the cadmium zinc bismuth antimonide CdZn₂BiSb (space group P3̄m1) was studied in AM05, where its calculated energy band gap equals 0.0 eV.
Sr₂FeAsO₆ (space group I4/m) (spins ferromagnetic) was studied in evGW@r2SCAN, where its calculated energy band gap equals 4.4 eV.
LiCrS2 (space group C2/m) was studied in LDA (VWN), where its calculated energy band gap equals 0.5 eV.
Within r2SCANh, cesium lead bromide (CsPbBr₃) (space group P4/mbm) (-2% uniaxial strain along [100]) is found to have a calculated energy band gap of 2.7 eV.
Within GW (G0W0 from HSE06), the cesium lead fluoride Cs₂PbF₆ (space group Fm3̄m) is found to have a calculated energy band gap of 8.1 eV.
the gallium hydride Ga₅H₉ (space group I4mm) (at 2 GPa) was studied in HSE06+D3, where its calculated energy band gap equals 2.9 eV.
Within DFT (r2SCAN), intermetallic Nb₈Ti (space group I4/mmm) (-1.2% biaxial strain in the (100) plane) is found to have a calculated energy band gap of 0.0 eV.
Ga₇P₂N₄Sb (space group R3m) was studied in hybrid DFT (HSE06), where its calculated energy band gap equals 0.0 eV.
Within hybrid DFT (HSE06), In3VO7 (space group R3m) (+2% biaxial strain in the (0001) plane) is found to have a calculated energy band gap of 4.2 eV.
ordered Zr₀.₅Ti₀.₅O₂ (space group I4̄m2) was studied in GW (G0W0 from r2SCAN), where its calculated energy band gap equals 3.9 eV. Experiment gives Zr0.5Ti0.5O2 (alloy, Pbcn) a band gap of 3.65 eV (diffuse reflectance at room temperature).
In₄NPSb₂ (space group P3m1) was studied in hybrid DFT (HSE06), where its calculated energy band gap equals 0.0 eV.
Within HSE12s, Hf₂Fe₂RhPdAl₂ (space group P4̄m2) is found to have a calculated energy band gap of 0.0 eV.
Within hybrid DFT (HSE06), In₃Al₂PSb₄ (space group C2) (+1.5% biaxial strain in the (001) plane) is found to have a calculated energy band gap of 0.9 eV.
AgGa₂PSe₂ (space group I4̄m2) was studied in hybrid DFT (HSE06), where its calculated energy band gap equals 1.3 eV.
Within hybrid DFT (HSE06), SnGe₂SiSe₈ (space group P4̄) is found to have a calculated energy band gap of 2.4 eV.
GaB₃N₃As (space group P3m1) was studied in hybrid DFT (HSE06) (remark: doubtful), where its calculated energy band gap equals 0.5 eV.
C₁₀H₁₀O₂S₂ (space group C2/c) (-1.5% biaxial strain in the (010) plane) was studied in HSE06+D3, where its calculated energy band gap equals 4.7 eV.
Within DFT-PBEsol, intermetallic WCoNi₆ (space group Fmmm) is found to have a calculated energy band gap of 0.0 eV.
titanium (Ti) (space group P6/mmm) (+0.5% uniaxial strain along [0001]) was studied in HSE12s, where its calculated energy band gap equals 0.0 eV. Experimentally, unstrained Ti (P63/mmc) has a band gap of 0 eV (a metal, no gap).
the gold gallium germanide Au₂GaGe₂ (space group Cmc2₁) (on the lattice of Au2GaSn2) was studied in HSEsol, where its calculated energy band gap equals 0.0 eV.
Within HSE06+D3, PbIBr₂ (space group C2/m) is found to have a calculated energy band gap of 1.6 eV.
Within revM06, ordered PbS₀.₇₅Te₀.₂₅ (space group C2/m) is found to have a calculated energy band gap of 2.2 eV.
Within mBJ, CsAs₄N₃O₆ (space group P6/mmm) (+1.8% shear strain between [1-100] and [11-20]) is found to have a calculated energy band gap of 4.1 eV.
Within GLLB-SC, rutile hafnium oxide (space group P4₂/mnm) is found to have a calculated energy band gap of 7.0 eV. In experiments on HfO2 (phase not stated), the band gap is 5.9 eV.